Simulation summary

r2SCAN+rVV10 run on Ni5V2O10F2 in C2 finished: theoretical energy gap = 0.6 eV
r2SCAN+rVV10 run on strontianite (SrCO3) in Pnma finished: theoretical energy gap = 5.1 eV
G0W0 with spin-orbit coupling run on SrTaSbO₆ in P312, no. 149 finished: theoretical energy gap = 5.5 eV
r2SCAN+rVV10 run on K₂SnTeO₆ in P3̄1c, no. 163 finished: theoretical energy gap = 3.4 eV
r2SCAN+D4 run on C₂NS₂ in P2/c, no. 13 finished: theoretical energy gap = 2.3 eV
HSE06 hybrid DFT run on HgTe in P1̄, no. 2 finished: theoretical energy gap = 1.4 eV [observed: HgTe (F-43m): band gap = 0 eV (a semimetal, at an unstated temperature)]
r2SCANh run on CaCuAlN₂ in P2/m, no. 10 finished: theoretical energy gap = 1.5 eV
HSE06 hybrid DFT run on Be₄PO₂N₃ in Cmc2₁, no. 36 finished: theoretical energy gap = 7.2 eV